First-principles data

formula & space group & system & functional & remark & result & experimental value \\
\hline
GeSi6 & R3m & +3% shear strain between [11-20] and [1-100] & DFT-PBE & - & mean distance to the closest neighbouring atom 2.368 Å; minimum first-shell distance around Ge 2.383 Å; distance from Ge to its farthest first-shell neighbor 2.425 Å & - \\
Co6NbTi & P4/mmm & (001) in-plane biaxial strain of +0.75% & PET-OMat-S (machine-learned potential) & - & atomic volume 11.8 Å³ per atom & - \\
NiCo3Si4 & R3 & - & SevenNet-l3i5 (machine-learned potential) & - & atomic volume 11.0 Å³ per atom & - \\
Ba2ZrSnO6 & Fm-3m & - & PET-OMAD-S (machine-learned potential) & - & atomic volume 14.3 Å³ per atom & - \\
Ir3Te5Se & Cm & - & DFT-r2SCAN & - & near-Fermi-level density of states (DOS, window half-width ≈ 0.2 eV) 0.178 states/eV per atom & - \\
NiTi7Si8 & Cm & - & DFT-PBE & - & near-Fermi-level density of states (DOS, window half-width ≈ 0.4 eV) 0.513 states/eV per atom & - \\
MnBr2 & P-3m1 & - & DFT (LDA) & not the ground state & C44 7.66 GPa; maximum spin magnetic moment on a single atom 4.739 Bohr magnetons; Poisson's ratio (Voigt–Reuss–Hill average) 0.282 & ordered moment = 5 μB (CdI2 type, for Mn) \\
WZrGa2O8 & Amm2 & - & DFT-PBE & - & electron effective mass m* 0.96 m₀ & - \\
Cd & P6/mmm & - & DFT-PBEsol & - & near-Fermi-level density of states (DOS, window half-width ≈ 0.2 eV) 0.389 states/eV per atom & - \\
AlInO3 & - & 2D slab, cell parameters taken from GaAlO3 & DFT-PBE & - & lowest Γ-point phonon frequency excluding acoustic modes (imaginary reported as negative) -28.70 cm^-1 & - \\
TiSnSr2O6 & P4/mmm & - & DFT-PBEsol & - & D_calc 5.752 g/cm3; mean distance to the closest neighbouring atom 2.123 Å; lattice parameter along the a axis 3.989 Å; lattice parameter c 7.943 Å; mean bond length between the Sn site and its 6 nearest neighbours 2.016 Å & - \\
ordered Si0.5Sn0.5 & P63mc & uniaxially strained by -1% along [1-100] & DFT-PBEsol & - & atomic volume 26.8 Å³ per atom & - \\
ZrN & P63/mmc & P-3m1 starting geometry & DFT-PBEsol & - & heat of formation -1.92 eV per atom & ZrN (Fm-3m): formation enthalpy = -367.8 kJ/mol, or -1.906 eV/atom (powder, combustion calorimetry) \\
ordered Ta0.5Nb0.5P & P3m1 & - & PET-OMAD-S (machine-learned potential) & - & C44 131.9 GPa; Poisson's ratio (Voigt–Reuss–Hill average) 0.288; aggregate compressional wave velocity VP 5.829 km s⁻¹; polycrystalline shear wave velocity 3.180 km s⁻¹; θD^el 418.7 K & - \\
MoCoZn2 & P4/mmm & +6.75% shear strain between [001] and [110] & WC & - & magnetic moment per atom 0.39 μB per atom & - \\
HfNb2N3 & P4/mmm & at 6 GPa & WC & - & calculated VBM–CBM gap 0.00 eV & - \\
Hf4CO3 & Pmmm & - & DFT-PBE & - & D_calc 13.32 g/cm3; mean distance to the closest neighbouring atom 2.257 Å; lattice parameter along the a axis 3.210 Å; b 4.556 Å; lattice parameter c 6.597 Å; mean bond length between the O site and its 6 nearest neighbours 2.308 Å & - \\
Ge5C7 & P3m1 & at p = 1 GPa & GFN1-xTB (tight binding) & - & calculated VBM–CBM gap 0.00 eV & - \\
Zr2GeSiO8 & I-4 & (110) plane strained biaxially by +3%, remaining dimensions unchanged & DFT-PBE & - & energy relative to the unstrained structure 23.95 meV per atom; mean in-plane stress (negative in compression) 11.78 GPa & - \\
W5Ta5N12 & P321 & - & DFT-PBEsol & - & atomic volume 10.6 Å³ per atom & - \\
SnSiGe2O8 & P-1 & (001) in-plane biaxial strain of +1% & DFT-r2SCAN & - & atomic volume 9.7 Å³ per atom & - \\
kappa-phase FeW4Hf9 & - & - & DFT-PBE & - & heat of formation -0.11 eV per atom & - \\
Sn2NiPd & Pmc21 & uniaxially strained by +3% along [010] & DFT-PBEsol & - & lattice parameter along the a axis 3.813 Å; b 6.406 Å; lattice parameter c 5.857 Å; D_calc 9.344 g/cm3; mean distance to the closest neighbouring atom 2.574 Å; minimum first-shell distance around Sn 2.541 Å & - \\
Ca4GeN4 & P21/c & - & r2SCAN+D3(BJ)-ATM & - & electron effective mass m* 0.38 m₀ & - \\
InAgTe2 & R3m & - & DFT-PBEsol & - & atomic volume 32.9 Å³ per atom & InAgTe2 (I-42d): volume = 33.02 Å³/atom (diffraction) \\
δ-AuSn & P63/mmc & +2% uniaxial strain along [11-20] & LAK & doubtful & energy relative to the unstrained structure 0.939 meV per atom & - \\
NaPF6 & Fm-3m & - & GLLB-SC & doubtful & hole effective mass (harmonic mean over directions) 8.252 m₀ & - \\
Pt2Ge & P63/mmc & at 4.5 GPa & DFT-PBEsol & - & atomic volume 14.9 Å³ per atom & - \\
Te-I & - & uniaxially strained by -4.5% along [1-100] & r2SCAN+rVV10 & - & lowest Γ-point phonon frequency excluding acoustic modes (imaginary reported as negative) 82.17 cm^-1 & - \\
LiAuTaCl6 & R3 & -3% uniaxial strain along [1-100] & rev-vdW-DF2 & - & atomic volume 22.9 Å³ per atom & - \\
SnPbSTe & Pmmn & uniaxially strained by -1.2% along [001] & DFT-PBE & - & distance from S to its farthest first-shell neighbor 3.130 Å; average transverse strain 0.415 % & - \\
MnSe & R-3m & (0001) in-plane biaxial strain of +0.75% & PET-OMat-S (machine-learned potential) & - & atomic volume 20.1 Å³ per atom & unstrained MnSe (P63mc): volume = 24.70 Å³/atom (diffraction) \\